Crystal  Space group  Case  experiment  Functional  Remark  Result
Cd3HgSe2S2  Pm  -  -  PW91  doubtful: the gap is so narrow that the bands may be inverted  average electron effective mass 0.04 m_e
SnSiGe2  P3m1  (11-20) surface, 8.2 Å film, hydrogen-capped  -  DFT-PBE  -  ionization energy 4.76 eV
Fe1 La1 Si1  P4/nmm  -  a = 4.11, c = 7.16 Å (tetragonal layered 111-type, powder X-ray diffraction)  DFT-PBE  -  unit-cell edge length a 4.091 angstrom; c 7.218 angstrom
L12 AlFe3  Pm-3m  point defect V_Al^0, 32-atom cell  -  DFT-PBEsol  -  average displacement of first-nearest-neighbor atoms away from the defect site -0.048 angstrom; greatest distance moved by any host atom 0.048 angstrom